Formula & Symmetry & System & Theory & V/N [Å³ per atom] & experiment \\
\hline
monoclinic Au₃Pd₄Ta₂ & C2/m & - & PET-OMat-S (machine-learned potential) & 16 & - \\
orthorhombic Cu₃IrTa₄ & Pmmm & - & HISS+SOC & 15 & - \\
tetragonal AlNaSe₂ & I4̄2d & +1.6% uniaxial strain along [110] & r2SCAN meta-GGA & 26 & unstrained AlNaSe2 (C2/c): volume 24.88 Å³/atom (diffraction) \\
orthorhombic Al₄Ga₃As₆Sb & Imm2 & - & GGA-PBEsol & 24 & - \\
EuAg2Si2 & I4/mmm & +0.8% biaxial strain in the (110) plane & GGA-PBEsol & 19 & unstrained EuAg2Si2 (I4/mmm): volume 19.48 Å³/atom (diffraction) \\
tetragonal MoNb₇ & P4/mmm & - & GFN1-xTB (tight binding) & 19 & - \\
monoclinic Ga₂As₂Se₃Te₃ & P2/m & +0.5% uniaxial strain along [010] & HSE06 hybrid DFT & 26 & - \\
monoclinic TaBiBa₂O₆ & - & +1.5% biaxial strain in the (010) plane & GGA-PBEsol & 16 & - \\
VNi3Se4 & P-42m & - & HSEsol & 18 & - \\
rhombohedral AlGa₃BN₅ & R3m & - & r²SCAN+SOC & 10 & - \\
tetragonal Co₂CeSi₂ & I4/mmm & - & SevenNet-0 (machine-learned potential) & 15 & volume 15.34 Å³/atom (diffraction) \\
Sr3Al3Si2VO14 & P321 & - & GGA-PBEsol & 12 & - \\
tetragonal AuPdSrAsSb & P4/nmm & - & GGA-PBEsol & 22 & - \\
Si & Ia-3 & +1.2% uniaxial strain along [001] & HSE06 hybrid DFT & 18 & unstrained Si (Ia-3): volume 18.26 Å³/atom (diffraction) \\
tetragonal NiMo₃V₄ & P4/mmm & - & PET-OMat-S (machine-learned potential) & 14 & - \\
orthorhombic In₄Au₂LuY & Amm2 & - & MACE-MPA-0 (machine-learned potential) & 23 & - \\
monoclinic Li₃RbS₂ & C2/m & +2.25% biaxial strain in the (100) plane & PET-MAD-S 1.6 (machine-learned potential) & 21 & - \\
tetragonal V₅Se₄ & I4/m & - & r2SCAN meta-GGA & 16 & - \\
rhombohedral Ga₄N₃P & R3m & - & GFN1-xTB (tight binding) & 16 & - \\
rhombohedral Sb₄O₃ & R3̄m & - & r²SCAN+rVV10 & 20 & - \\
CaCoAs2 & P4/nmm & at 6 GPa & r²SCAN+rVV10 & 17 & - \\
orthorhombic FeWB₂ & Pnma & +2% uniaxial strain along [001] & r2SCAN meta-GGA & 9 & - \\
tetragonal Al₂RuCu & P4/mmm & - & r2SCAN meta-GGA & 13 & - \\
orthorhombic CuFeY₄Eu₂ & Pmc2₁ & - & PBE+U & 29 & - \\
monoclinic Zr₂HfBa₃P₆ & C2/m & - & BEEF-vdW & 25 & - \\
ZrV2NiSi2 & R-3m & - & GGA-PBEsol & 16 & - \\
hexagonal WMo₂N & P6₃/mmc & - & r2SCAN meta-GGA & 13 & - \\
rhombohedral Al₃B₄N₇ & R3m & -0.5% uniaxial strain along [11-20] & GGA-PBEsol & 8 & - \\
triclinic C₁₄H₁₂F₁₂I₂N₂ & P1̄ & at 6 GPa & DFT-LDA & 9 & C14H12F12I2N2 (P-1) at ambient pressure: volume 12.08 Å³/atom (90 K, diffraction) \\
CrPt6Bi & P4/mmm & - & DFT-LDA & 16 & - \\
C4H8I4Sn & P-421c & at 4.5 GPa & HSE06+D3(BJ) & 15 & C4H8I4Sn (P-421c) at ambient pressure: volume 19.25 Å³/atom (298 K, diffraction) \\
NiAs-type ScTe & - & - & MACE-MPA-0 (machine-learned potential) & 26 & - \\